LuNiP (P63/mmc), r2SCAN structure by LAK + Boltzmann transport with a constant mean free path (remark: the same calculation in r2SCAN missed its lab check) -> ordinary Hall effect (OHE) coefficient in a weak a-axis magnetic field at 295 K (negative for electrons) -2.19 ×10⁻¹⁰ m³/C, ordinary Hall resistivity per unit field ρ$_H$/B at 295 K for weak B along c (negative for electron-like conduction) 8.45 ×10⁻¹⁰ m³/C, direction-averaged ordinary low-field Hall coefficient R$_H$ at 295 K (negative for electrons) 1.35 ×10⁻¹⁰ m³/C
uncovered (110) face of tungsten, Br atom (in Br4Hf; bonded to Hf, and to W of the surface; one of 2 alike) of reacted HfBr4 (split into Br2Hf (on W) and 2 × Br (on W)), surface coverage 0.88 nm⁻² by PBEsol ΔSCF on r2SCAN+rVV10 geometries (remark: its lab check passed, but had no case like this; other products may be lower) -> Fermi-referenced Br 3d5/2 XPS binding energy calibrated to a single measured peak 69.49 eV
BaPt2Cd4 (P42/mnm) by r²SCAN -> lattice parameter a 8.445 Å, cell length c 4.455 Å; vs experiment: a = 8.372, c = 4.462 Å (293 K, diffraction)
reaction Me-amd* → CH3NC(CH3)NCH2* + H* on Ir(111), Me-amd: N,N'-dimethylacetamidinate by r2SCAN+rVV10//rev-vdW-DF2 (remark: the same calculation in rev-vdW-DF2 missed its lab check) -> forward barrier E$_a$,fwd, referenced to the adsorbed reactant 0.63 eV
α-cristobalite SiO$_2$(101) surface with 4.9 NH$_2$/nm², band of the antisymmetric deformation of CH3 bonded to Si (6 modes per cell) at the reacting site after the step N-H* + SiMe3(NMe2) → N-SiMe3* + HNMe2, simulation cell of 1.6 nm² by r2SCAN+rVV10 (remark: such values missed their lab check in r2SCAN+rVV10; one of several forms of this termination; the product may have lower forms) -> harmonic wavenumber of the lowest mode in the band 1432 1/cm, position of the band's highest-lying mode in the harmonic approximation 1457 1/cm
wurtzite BeO (P63mc), interstitial P, in the lowest form on its migration path by PBEsol (remark: a rival form or path lies close; not checked against measurements) -> Ω$_{rel}$ for q = -1 with E$_F$ at the valence-band maximum 24.6 Å³, relaxation volume in charge state -1 with the Fermi level at the conduction band minimum 16.9 Å³
N2O adsorbed on bare Si0.5Ge0.5(100), with buckled dimers (p(2×2)), coverage 0.82 per nm², reacted: split into N2 (unbound) and O (on Si), 1 N-O bond opened by r2SCAN+rVV10 (remark: this method missed its lab check; one random arrangement of the alloy; other products may be lower) -> adsorption energy with surface reaction, referenced to the gas-phase molecule (exothermic negative) -4.37 eV
a-HfO$_2$ (6.7 OH/nm²), reaction SiPh(OMe)3 → SiPh(OMe)2* + OMe* (SiPh(OMe)3 = trimethoxy(phenyl)silane), supercell area of 1.19 nm² by ωB97M-V//r2SCAN+rVV10 (remark: r2SCAN+rVV10 missed its lab check on barriers; a lower path may exist; a proton moves first, over the path's highest saddle; one patch of a glass that a learned potential made; other bonds change too) -> transition-state energy (relative to the separated reactants, after a proton's move) -1.64 eV
gaseous FeO(OH), name: hydroxooxoiron by r2SCAN-D4//ωB97X-D3(BJ) (remark: not checked against measurements) -> E(neutral) − E(anion) at the anion's equilibrium geometry 2.08 eV
reaction Ti(CH3CH(CH3)O)2(NH2)* → Ti(CH3CH(CH3)O)(NH2)* + CH3CH(CH3)O* on N/Ti-terminated TiN(100) by harmonic transition-state theory on r2SCAN+rVV10//rev-vdW-DF2 (remark: the same calculation in rev-vdW-DF2 missed its lab check on barriers) -> decadic logarithm of the forward rate coefficient in s⁻¹ at 200 °C -2.3, decadic logarithm of the forward rate coefficient in s⁻¹ at 300 °C 0.4, decadic logarithm of the forward rate coefficient in s⁻¹ at 400 °C 2.3, log10 k$_b$ (s⁻¹ per site, unit coverages) at 300 °C 7.6
the aqueous equilibrium [Co(H2O)6]²⁺ + C2H2O2S²⁻ ⇌ [Co(C2H2O2S)(H2O)4] + 2 H2O, ligand, in any protonation state: thioglycolate by r2SCAN-D4/SMD//B3LYP-D4 with no outer waters (remark: the same calculation in ωB97M-V/SMD missed its lab check; the method's mean absolute error on like measurements is 8.8 log units) -> log10 of the association constant at 25 °C 24.1
germanium (space group Fd-3m) with a substitutional nitrogen concentration of 1.4×10²¹ atoms/cm³ (3.12 at.%), periodic neutral impurities, r2SCAN lattice of the undoped host, spin-orbit coupling neglected, conduction band minimum taken at the L point by TASK on r2SCAN geometries (remark: not checked against measurements) -> energy of the Γ valley above the CBM (undoped) -0.077 eV, energy of the conduction-band valley 0.81 of the way from the zone centre to X in the undoped crystal, measured from the conduction-band edge 0.439 eV
lanthanum nickel silicide (LaNiSi$_2$) (Cmcm), DFT-r2SCAN optimised structure, c$_0$ < a$_0$ < b$_0$ by PBEsol -> Fermi velocity averaged over the Fermi surface 5.44 ×10⁵ m/s
Si(100)-(2×1), with one NH2 and one H on each dimer, and every NH2 on the same side of the row, reaction Si-H* + SiMe3(NMe2) → Si-NMe2* + SiHMe3 (SiMe3(NMe2) = (dimethylamino)trimethylsilane), 1.18 nm² cell, gas at 10 Pa by transition-state theory on ωB97M-V//r2SCAN+rVV10 (remark: r2SCAN+rVV10 missed its lab check on sticking probabilities; a higher saddle may lie on the way; an unconfirmed saddle; from a constrained structure, not a true saddle; with estimated vibrations) -> log10 of the site-normalised net rate (s⁻¹) at 150 °C, parallel reactions not considered -15.2, log10 of the site-normalised net rate (s⁻¹) at 250 °C, parallel reactions not considered -13.0, log10 of the site-normalised net rate (s⁻¹) at 350 °C, parallel reactions not considered -11.5, log10 of the site-normalised net rate (s⁻¹) at 450 °C, parallel reactions not considered -10.4
polar orthorhombic ZrO$_2$ (space group Pca2_1) with 6.25% of the cations replaced by Ga and 6.25% by Ta, fully relaxed Zr$_{28}$Ga$_2$Ta$_2$O$_{64}$ supercell, one special quasi-random structure by r2SCAN+rVV10 -> average Bader charge of Ga 2.01 e, average Bader charge of Zr 2.69 e, average Bader charge of Ta 3.04 e, average Bader charge of O -1.33 e
isolated Si⁰–P⁰ atom pair, collision: head-on, energy: CM frame, electronic state: lowest found by scalar-relativistic Hartree-Fock (remark: not checked against measurements) -> distance of closest approach at 1 eV 1.665 Å, distance of closest approach at 3 eV 1.577 Å, distance of closest approach at 10 eV 1.403 Å, distance of closest approach at 30 eV 1.175 Å, distance of closest approach at 100 eV 0.862 Å, distance of closest approach at 300 eV 0.617 Å
the aqueous cleavage of the Ge-O bond of Ge(OH)2F-OSiH3 (a cluster model of SiGe's oxide) by acid hydrolysis with H3O⁺, 3 further explicit waters, etchant at 1 mol/L, associative path by r2SCAN-D4/SMD//B3LYP-D4 (remark: this method missed its lab check; probably too high, as the hydronium must stay beside the bond) -> relative Gibbs energy of the post-reaction complex (25 °C, separated reactants as zero) 39.4 kJ/mol
3C-SiC (F$\bar{4}$3m), cobalt at the silicon position (Co$_\text{Si}$), q = +1, defect density 1×10²⁰ cm⁻³, RTA at 300 K, without phonon-carrier scattering by r2SCAN + T-matrix and Boltzmann transport (remark: this method missed its lab check on dopants that give free carriers; the defect's scattering is probably a little low; may not be converged in the phonon mesh) -> phonon frequency at 50% cumulative lattice thermal conductivity 3.0 THz, phonon mean free path (MFP) at which cumulative κ reaches 50% of the total 1100 nm
cyclo[CH(O)CHCHCHCH] adsorbed on Cu(111) by RPBE//rev-vdW-DF2 (remark: the same calculation in rev-vdW-DF2 missed its lab check) -> ΔE$_f$ (vs. H$_2$O(g), CH$_4$(g), H$_2$(g)) 8.66 eV
β-Ga$_2$O$_3$ (C2/m), phosphorus at the oxygen position (P$_\text{O}$), threefold-coordinated O site (two tetrahedral Ga neighbors), -1 charge state, P relaxed off-site by PBEsol -> d(P–Ga) for the 3 closest Ga neighboring P or its starting site 2.18 Å, P–Ga bond-stretching force constant k (3 closest Ga among the neighbours of P and of its original site) 13.5 eV/Å²
transition state in the aqueous cleavage of the Sc-N bond of Sc(OH)2(H2O)-NHSc(OH)2(H2O) (a cluster model of ScN) by water, 3 further explicit waters, in pure water, hydrolysis; at this point: Sc-N breaks and H transfer by ωB97M-V/SMD//B3LYP-D4 -> Sc(central)–N(leaving) Wiberg index 0.13, central Sc atomic charge (IAO) 1.36 e, IAO-derived partial atomic charge on the N being displaced -1.02 e
a-InGaZnO (In:Ga:Zn = 1:3:6), Zn atom (bonded to 4 O; 3.87 Å from the defect) at an O vacancy (charge +2; the missing O was bonded to 1 Ga and 3 Zn; nearest metals Zn at 2.0 Å, Zn at 2.5 Å, Zn at 2.7 Å, Ga at 2.8 Å and Ga at 3.1 Å) by HSE06 on r2SCAN geometries (remark: such values missed their lab check; a learned potential made the glass; includes a lasting rearrangement of the glass) -> QCC C_Q for Zn-67 -25.2 MHz
CH$_3$* + O* -> CH$_2$* + OH* on Ru (0001) by RPBE//rev-vdW-DF2 (remark: not checked against measurements) -> ΔE of reaction with adsorbates at infinite separation 0.55 eV
cassiterite (SnO$_2$), niobium at the tin position (Nb$_\text{Sn}$), net charge +1 e by PBEsol (partly with r2SCAN force constants) + T-matrix (remark: not checked against measurements; the defect's scattering is probably a little low; a weak resonance can come from the cell's size; the change in the bonds probably reaches beyond the atoms calculated) -> frequency of resonant phonon scattering 2.3 THz